Formula, Symmetry, Case, Theory, Remark, Result, expt.
trigonal Al2AsB6P7, P3m1, -, GFN1-xTB (tight binding), -, volume 14 Å³/atom, -
Cs2NaBiI6, Fm-3m, -, GGA-PBE, doubtful, hole mass (harmonic mean over directions) 1.063 m_e, -
monoclinic AlGa2N4Y, Pm, -, DFT-LDA, -, hole mass (harmonic mean over directions) 2.153 m_e, -
α-Ti, P63/mmc, -, PET-MAD-S 1.6 (machine-learned potential), without LO-TO splitting, highest zone-center phonon frequency 191 cm-1, -
WAg, Cmmm, -, GGA-PBEsol, -, density 15.05 g/cm³; mean distance to the nearest neighbour 2.661 Å; lattice constant a 3.042 Å; lattice constant b 4.367 Å; lattice constant c 4.845 Å; mean distance from the W site to its 14 nearest neighbours 2.944 Å, -
orthorhombic S2SeTeZn4, Pmm2, -2% equibiaxial strain in (010), GGA-PBEsol, -, lattice constant a 3.900 Å; lattice constant b 4.044 Å; lattice constant c 10.91 Å; density 5.137 g/cm³; mean distance to the nearest neighbour 2.379 Å; shortest distance from Se to its first shell of neighbours 2.414 Å, -
KLaRu2O6, P4/mmm, -, WC, doubtful, largest spin moment on one atom 0.182 μB, -
tetragonal Li2OSeZn, P4/mmm, "uniaxially strained by +2.4% along [100], zero transverse strain", PBE0, "doubtful: the step to a band edge, which was taken from another method's bands, may not hold here", computed smallest direct gap 2.017 eV, -
Hf2S3Se4Sn2Te, -, isolated sheet, GGA-PBEsol, -, electron affinity 5.8 eV, -
monoclinic ordered Zr0.5Ti0.5O2, P21/m, at p = 3 GPa, GLLB-SC, doubtful: the cell's symmetry or starting geometry may have kept it from a lower structure, computed smallest direct gap 5.261 eV, "Zr0.5Ti0.5O2 (alloy, Pbcn) at ambient pressure: band gap 3.65 eV (diffuse reflectance at room temperature)"
monoclinic Cd4Se3Sn2Te3, Cm, -, GGA-PBEsol, -, density of states within about 0.4 eV of the Fermi level 0.176 states/eV per atom, -
cubic nickel(II) chromite, Fd-3m, -2.25% uniaxial deformation along [001], BLYP, -, net magnetic moment 0.6 μB/atom, "unstrained NiCr2O4 (spinel, Fd-3m): saturation moment per atom 0.0471 μB (4 K)"
Pb2SnTiO6, P4/mmm, -, GGA-PBEsol, -, formation energy -1.9 eV/atom, -
Hf3CN2, P-3m1, -, GGA-PBE, -, "density of states within about 0.2 eV of the Fermi level 0.263 states/eV per atom; Drude plasma energy (mean over directions) 7.480 eV; Drude plasma energy (in the basal plane) 7.544 eV; Drude plasma energy (along c) 7.352 eV; resistivity times mean free path, ρλ (mean over directions) 8.592 10⁻¹⁶ Ω m²; resistivity times mean free path, ρλ (in the basal plane) 8.446 10⁻¹⁶ Ω m²", -
tetragonal germanium disulphide, I-42d, -, PET-MAD-S 1.6 (machine-learned potential), doubtful: it includes the strain energy of another functional's geometry, formation energy -0.4 eV/atom, "GeS2 (P21/c): formation enthalpy -125 kJ/mol (at 298 K, by fluorine bomb calorimetry)"
wurtzite SiGe, P63mc, -2.4% uniaxial strain along [0001], GFN1-xTB (tight binding), -, "energy relative to the unstrained cell 5.794 meV/atom; uniaxial stress, positive in tension -3.354 GPa", -
orthorhombic NbW5, Cmmm, -, MACE-MPA-0 (machine-learned potential), -, volume 16 Å³/atom, -
Bi3S6Sb, -, isolated sheet, DFT-LDA, doubtful, ionization energy 6.3 eV, -
TaNbN2, P-6m2, +2% uniaxial strain along [0001], optB88-vdW, -, volume 11 Å³/atom, -
cubic titanium(IV) oxide, Fd-3m, -, revPBE, -, volume 25 Å³/atom, TiO2 (P42/mnm): volume 10.39 Å³/atom (diffraction)
HfGeO4, P21212, -, mBJ, doubtful, hole mass (harmonic mean over directions) 1.984 m_e, -
Ir3Ge7, Im-3m, +0.5% uniaxial strain along [001], PET-MAD-S 1.6 (machine-learned potential), -, "energy relative to the unstrained cell 0.270 meV/atom; uniaxial stress, positive in tension 0.975 GPa", -
W2S3Se, -, sheet, GGA-PBE, -, hole mass (harmonic mean over directions) 0.429 m_e, -
tetragonal BiO6RuSr2, P4/mmm, -, r²SCAN, doubtful: it includes the strain energy of another functional's geometry, formation energy -1.9 eV/atom, -
wurtzite cadmium(II) telluride, -, "+1% (0001) biaxial strain, out-of-plane dimension fixed", Stillinger-Weber (force field), without LO-TO splitting, highest zone-center phonon frequency 200 cm-1, unstrained CdTe (F-43m): highest zone-centre phonon 141 cm⁻¹ (Raman scattering)
monoclinic ordered Ga2Se1.5Te1.5, P2/m, -, DFT-LDA, -, formation energy -0.3 eV/atom, -
In2SSeTe, -, isolated sheet, GGA-PBE, -, density of states within about 0.2 eV of the Fermi level 0.231 states/eV per atom, -
SiGeO4, Cmmm, -, rigid-ion Morse (force field), -, volume 9 Å³/atom, -
orthorhombic Co3Fe3Pt2, Pmmm, -, r²SCAN, -, computed band gap 0.0 eV, -
thiospinel CuS4Ti2, -, "+2% (001) biaxial strain, out-of-plane dimension fixed", GFN1-xTB (tight binding), -, "density of states within about 0.4 eV of the Fermi level 1.044 states/eV per atom; energy relative to the unstrained cell 7.809 meV/atom; mean in-plane stress, positive in tension 3.168 GPa", -
YNbO2Se2, P-4m2, on the lattice of YNbO2S2, HSE, -, computed band gap 0.6 eV, -
orthorhombic Co3RuSi8, Pmmm, -, PET-OMat-S (machine-learned potential), -, lowest optical phonon at the zone centre (negative if imaginary) 100.0 cm⁻¹, -